RPBE gives rhombohedral ZnCdMg$_{2}$Se$_{4}$ (#166) a volume of 22.3 Å³ per atom.
HSE06@PBE predicts that a sheet of GaSe has an electron affinity of 3.30 eV.
DFT (PBEsol) gives VO$_{2}$(B) (on the lattice of TiO2) a density of states within about 0.4 eV of the Fermi level of 0.444 states/eV per atom, a spin polarisation near the Fermi level of 91.24 % and a largest spin moment on one atom of 1.210 μB.
rev-vdW-DF2 predicts that rhombohedral BiAgNCl (#160) has a lattice constant a of 3.633 Å, a lattice constant c of 20.51 Å, a density of 7.785 g/cm³, a mean distance to the nearest neighbour of 2.517 Å, a shortest distance from Cl to its first shell of neighbours of 2.708 Å and a longest distance from Cl to its first shell of neighbours of 2.708 Å.
DFT (PBE) predicts that Ca2TaSnO6 (P4/mmm) (at 2.5 GPa) has a lattice constant a of 4.036 Å, a lattice constant c of 8.138 Å, a density of 5.961 g/cm³, a mean distance to the nearest neighbour of 2.170 Å and a mean distance from the Ca site to its 12 nearest neighbours of 2.862 Å.
GW (G₀W₀@PBEsol) predicts that Y2GaAlO6 (P-6m2) has a computed band gap of 4.88 eV.
DFT (PBEsol) predicts that monoclinic Cd$_{2}$SiMoO$_{7}$ (#8) has a lowest optical phonon at the zone centre (negative if imaginary) of 69.44 cm⁻¹, a mean electronic relative permittivity of 4.212 and a long-wavelength refractive index (mean over directions) of 2.052.
PET-MAD-S 1.6+D3(BJ) (machine-learned potential) gives tetragonal Zn$_{2}$CdO$_{3}$ (#119) (+0.75% biaxial strain in the (001) plane) a lowest optical phonon at the zone centre (negative if imaginary) of 79.49 cm⁻¹.
DFT (PBEsol) gives fluorite-type CoSi$_{2}$ (+3% biaxial strain in the (001) plane) a volume of 12.9 Å³ per atom. Measurements on unstrained CoSi2 (Fm-3m) find a volume of 12.87 Å³/atom (diffraction).
DFT (LDA) predicts that α-NaFeO2-type BiKS$_{2}$ has a volume of 25.9 Å³ per atom. In the lab, BiKS2 (R-3m) shows a volume of 27.18 Å³/atom (293 K, diffraction).
RPBE gives Al2PAs (R3m) a lowest optical phonon at the zone centre (negative if imaginary) of 92.62 cm⁻¹.
DFT (PBE) gives monoclinic CuMgF$_{3}$ (#10) a mean distance from the Mg site to its 6 nearest neighbours of 2.023 Å.
DFT (LDA) predicts that trigonal Ti$_{2}$Se$_{2}$STe (#156) (at 4 GPa) has a density of states at the Fermi level of 0.652 states/eV per atom.
DFT (PBEsol) gives trigonal ZnCdO$_{2}$ (#156) (-1.2% biaxial strain in the (0001) plane) (remark: without LO-TO splitting) a highest zone-center phonon frequency of 548 cm⁻¹.
DFT (PBEsol) gives wurtzite CdSe (#186) an elastic constant C33 of 82.41 GPa, an elastic constant C44 of 12.68 GPa, a Poisson's ratio (Hill average) of 0.370, a longitudinal speed of sound in a polycrystal of 3.575 km/s, a transverse speed of sound in a polycrystal of 1.622 km/s and an elastic Debye temperature of 178.8 K. In the lab, CdSe (P63mc) shows a C33 of 84.5 GPa (at room temperature, on a single crystal), a C44 of 13.4 GPa (hexagonal, single crystal, 298 K), a Poisson's ratio of 0.37, a longitudinal speed of sound of 3.68 km/s (polycrystal, 295 K, ultrasonic pulse-echo), a transverse speed of sound of 1.54 km/s (single crystal, 300 K, piezoelectrically active shear mode) and a Debye temperature of 181 K.
PBE+D3(BJ) gives trigonal ZrTe$_{2}$ (#164) a lattice constant a of 3.876 Å, a lattice constant c of 6.541 Å, a density of 6.762 g/cm³, a mean distance to the nearest neighbour of 2.887 Å and a shortest distance from Zr to another atom of 2.887 Å. Measurements on ZrTe2 (P-3m1) find a = 3.95, c = 6.63 Å (octahedral, metal-rich sample) and a density of 6.38 g/cm³.